Simulation summary

[PET-MAD-S 1.6 (machine-learned potential)] Hf2TaRu [P4/mmm, no. 123]: volume = 18 A^3/atom
[PBEsol+D3] AlInGa4Te3S3 [Cm, no. 8] (remark: doubtful: it includes the strain energy of another functional's geometry): formation energy from the elements = -0.5 eV atom⁻¹
[HSE12s] rutile VO2 [P42/mnm], (110) surface, 9.6 Å film: calculated bandgap energy = 0.0 eV [experiment: bulk VO2 (monoclinic): band gap 0.7 eV (semiconducting phase below 67 C)]
[r2SCAN+D3(BJ)] orthorhombic CuGeO3: volumetric mass density = 5.225 g/cm^3, mean NN distance = 1.792 Å, a = 8.210 Å, unit-cell parameter b = 2.944 Å, lattice parameter c = 4.843 Å, average distance from Ge to its 4 nearest neighbors = 1.764 Å [experiment: density 5.1 g/cm³ (300 K), a = 8.5, b = 2.93, c = 4.8 Å (diffraction, on the paper's own axes)]
[r2SCAN+SOC] Mg2Au3Ag4 [C2/m, no. 12]: formation energy from the elements = -0.3 eV atom⁻¹
[r2SCAN] EuRu2Si2 [I4/mmm]: second-order elastic constant C13 = 62.09 GPa, second-order elastic constant C33 = 140.8 GPa, second-order elastic constant C44 = 71.76 GPa, largest atomic spin magnetic moment = 6.782 μB, VRH Poisson's ratio = 0.225, longitudinal sound speed in the polycrystalline material = 5.226 km s⁻¹
[r2SCAN] UMoC2 [Pnma, no. 62]: a = 5.627 Å, unit-cell parameter b = 3.218 Å, lattice parameter c = 11.04 Å [experiment: a = 5.625, b = 3.249, c = 10.98 Å (on the paper's own axes)]
[LDA] Ga7AlP4As4 [R3m, no. 160]: calculated largest eigenvalue gap in the neighborhood of the Fermi level = 0.833 eV, calculated E_LUMO − E_HOMO = 0.833 eV
[HSE06] BaZrSiO5 [C2/c], neutral O vacancy (site 3 of 3), 32-atom cell: calculated largest eigenvalue gap in the neighborhood of the Fermi level = 3.083 eV, calculated E_LUMO − E_HOMO = 3.083 eV
[r2SCAN] AgNO3(001) surface [P2_12_12, no. 18], 20.4 Å film: ionization energy = 6.7 eV
[BEEF-vdW] Hf2MnIr [P4/mmm] (remark: doubtful): DOS within ~0.2 eV of E_F = 0.238 states/eV per atom, Fermi-surface average of v_F = 2.859 10⁵ m/s
[r2SCAN] Mg2AuAg [P4/mmm, no. 123], neutral interstitial nitrogen atom, 32-atom cell, from the pure elements: formation energy = 0.6 eV
[r2SCAN] MgCuP(11-20) surface [P6_3mc, no. 186], 5.9 Å film (remark: doubtful: the cells may differ in a second way, such as a distortion that only some of them made, so their differences needn't come from the stated change): electron affinity (EA) = 3.3 eV
[r2SCAN] PdCu7 [Fm-3m], Ag substituting for Pd, 1 in 4: a = 7.272 Å, average distance from the dopant site to its 12 nearest neighbors = 2.587 Å, relative change in volume per atom = 0.592 %
[PET-MAD-S 1.6 (machine-learned potential)] CaMg5Cu2 [Immm, no. 71]: volume = 22 A^3/atom
[evGW@r2SCAN] YScTa2O8 [P2]: calculated bandgap energy = 6.9 eV
[SevenNet-l3i5 (machine-learned potential)] SiSn [P-3m1, no. 164]: volume = 28 A^3/atom
[r2SCAN] MgY4Ga3 [P4/mmm], Zn substituting for Mg, 1 in 4: a = 5.089 Å, lattice parameter c = 7.192 Å, average distance from the dopant site to its 8 nearest neighbors = 3.055 Å, relative change in volume per atom = -1.096 %
[r2SCAN] Fe13Si2(001) surface [C2/m, no. 12], 14.0 Å film: net magnetic moment μ = 2.3 μB/atom
[HSE06] Cu2SiSSe2 [Cmc2_1, no. 36]: formation energy from the elements = -0.5 eV atom⁻¹
[HSE06] Mg3Cd3STe5 [P3m1, no. 156], neutral missing cadmium atom (next to 4 Te), 48-atom cell, from the pure elements (remark: doubtful: it includes the strain energy of another functional's geometry): formation energy = 3.5 eV
[r2SCAN+D3(BJ)] Ti3VO8 [P2/m, no. 10], chlorine on the oxygen site (site 4 of 4), 1 in 32: calculated E_LUMO − E_HOMO = 0.400 eV
[PET-OMat-S (machine-learned potential)] NiCu4 [I4/m, no. 87]: formation energy from the elements = 0.0 eV atom⁻¹
[v2-sregTM] B2 CoGa: DOS within ~0.4 eV of E_F = 0.606 states/eV per atom
[r2SCAN+rVV10] IrRuPt8Ni2Si8 [Pm, no. 6]: calculated bandgap energy = 0.0 eV
[WC] Hf2NiSi3 [Fmmm, no. 69] (remark: doubtful: it includes the strain energy of another functional's geometry): formation energy from the elements = -0.7 eV atom⁻¹
[PBEsol] WO3 [Pm-3m, no. 221], tin on the tungsten site, 1 in 8 (remark: doubtful: the moment doesn't fit the electron count, so bands are partly filled on this k-mesh): net spin magnetic moment per cell = 1.189 μB, largest atomic spin magnetic moment = 0.041 μB
[PBEsol0] AcIrH6 [R-3m, no. 166], cerium on the actinium site, 1 in 4 (remark: doubtful): calculated largest eigenvalue gap in the neighborhood of the Fermi level = 4.178 eV
[HSE12] Ca2PF [Pmmn], (010) surface, 10.6 Å film (remark: doubtful: it includes the strain energy of another functional's geometry): specific surface energy = 0.8 J/m^2
[MACE-MPA-0 (machine-learned potential)] Mg2PtGaO6 [R3, no. 146], neutral missing magnesium atom (site 1 of 2), 40-atom cell, from the pure elements: formation energy = 7.6 eV
[WC] FeAuSb4 [P2/m], (110) surface, 6.3 Å film: WF = 4.4 eV
[LDA] Pb4SnSe2Te3(010) surface [Imm2, no. 44], 9.5 Å film (remark: doubtful: it includes the strain energy of another functional's geometry): specific surface energy = 0.3 J/m^2